Calculated properties

tin [Fm-3m] by PET-OMat-S (machine-learned potential) => volume 28.0 Å³/atom; vs expt.: Sn (I41/amd): volume 27.06 Å³/atom (298 K, diffraction)
Sc2AlN3 [P-3m1] by PBEsol => density 4.311 g/cm³, mean distance to the nearest neighbour 2.153 Å, lattice constant a 3.075 Å, lattice constant c 7.475 Å, mean distance from the Al site to its 6 nearest neighbours 2.103 Å